Simulation summary

* NaCl-type ThC, P on the C site (PC), 1 of 16 replaced: optPBE-vdW ΔE$_{sub}$ -1.77 eV
* TaRu$_2$ (I4$_1$/amd, no. 141), (001) face, d$_{slab}$ = 6.0 Å: HSE06 WF 5.09 eV
* La2AuGa7 (P-4m2), neutral La interstitial, 30-atom cell, from the pure elements: PET-OMAD-S (machine-learned potential) (remark: doubtful: the cell, or its vacuum, may be too small for this result) ΔE$_f$ 1.75 eV
* RbNiC$_2$N$_2$Br (I4/mmm, no. 139), neutral Ni vacancy (VNi) (next to 4 N), 28-atom host supercell: r²SCAN (remark: doubtful) mean outward displacement of first-shell atoms from the defect site -0.001 Å, maximum atomic displacement in the host lattice 0.617 Å
* CePtBi (F-43m), (110) surface, 9.6 Å film: LDA (remark: doubtful) WF 3.52 eV
* Au2In (Cmc21), (100) surface, 6.6 Å film: HSE06 calculated energy band gap 0.00 eV
* PbTe$_2$ (I4/mcm, no. 140), (100) face, d$_{slab}$ = 13.8 Å: r²SCAN specific surface energy 0.28 J/m2
* Mn2As2O7 (C2/m), (110) surface, 15.7 Å film: LDA (remark: not the ground state) specific surface energy 0.63 J/m2
* CdAs$_2$ (I4$_1$22, no. 98), Nb on the Cd site (NbCd), 1 of 8 replaced: r²SCAN lattice constant a 8.048 Å, c lattice constant 4.629 Å, average distance from the impurity site to the 4 nearest atoms 2.601 Å, relative change in mean atomic volume -1.745 %
* GdMn$_2$Si$_2$ (I4/mmm, no. 139): SOGGA magnetic moment per atom 2.08 μB per atom; vs expt.: saturation moment per atom 0.874 μB (ThCr2Si2 type, powder, 4.2 K, at 20 kOe, Faraday method)
* MgCdAgInS$_4$ (Cm, no. 8): r²SCAN polycrystalline shear modulus in the Voigt-Reuss-Hill approximation 16.49 GPa, isotropic Young's modulus in the Voigt–Reuss–Hill (VRH) scheme 45.13 GPa, energy of mixing ΔE$_{mix}$ (reference states: Mg$_2$AgInS$_4$ and Cd$_2$AgInS$_4$, both in space group Cm) -0.685 meV per atom, Hill-averaged Poisson ratio 0.368, longitudinal acoustic velocity (polycrystalline average) 4.354 km/s, polycrystalline shear wave velocity 1.988 km/s
* CaNi3Cu2 (P6/mmm), Co substituting for Ni, 1 in 18: r2SCAN+rVV10 (remark: doubtful) total spin magnetic moment of the cell 5.443 μ_B
* RhAsP (P2$_1$, no. 4), (100) face, d$_{slab}$ = 16.2 Å: PBEsol specific surface energy 1.21 J/m2
* MgBeSi$_2$P$_4$ (I-4, no. 82), Cd on the Mg site (CdMg), 1 of 4 replaced: GAM ΔE$_{sub}$ 0.48 eV
* HfPt6Cu (P4/mmm), neutral Cu-on-Pt antisite (next to 4 Hf and 8 Pt), 32-atom cell, from the pure elements: HSE06 (remark: doubtful: it includes the strain energy of another functional's geometry) ΔE$_f$ 0.58 eV
* SrGeTeO$_6$ (P312, no. 149): r²SCAN volume per atom 13.5 Å³/atom; vs expt.: volume 13.34 Å³/atom (diffraction)
* LaAg3Al (I4mm), (100) surface, 8.6 Å film: HSEsol (remark: doubtful: it includes the strain energy of another functional's geometry) specific surface energy 1.00 J/m2
* Cd2SnO4 (Pbam), Se substituting for Cd, 1 in 8: LDA (remark: doubtful: it includes the strain energy of another functional's geometry) ΔE$_{sub}$ 3.42 eV
* Nb$_6$Ru$_7$ (R-3m, no. 166), (10-11) face, d$_{slab}$ = 4.4 Å: HSE06 (remark: doubtful: it includes the strain energy of another functional's geometry) specific surface energy 2.61 J/m2
* TiRuAgAl (I-4m2, no. 119), neutral Ag-on-Ti antisite (AgTi), 36 atoms per supercell, pure elements as reference: r²SCAN ΔE$_f$ 0.61 eV
* MgZnBi (C2/m, no. 12), 2D form, 2L: rVV10 calculated energy band gap 0.00 eV
* ErAu4 (I4/m): BEEF-vdW (remark: doubtful: it includes the strain energy of another functional's geometry) formation energy per atom -0.48 eV per atom
* Sc$_2$Ru$_3$Al (Cmmm, no. 65), (100) face, d$_{slab}$ = 10.8 Å: PBEsol N(E) within ~0.2 eV of E$_F$ 0.980 states/eV per atom
* Ba$_2$GaSn$_6$ (Fm-3m, no. 225): HSE06 (remark: doubtful) N(E) within ~0.2 eV of E$_F$ 0.336 states/eV per atom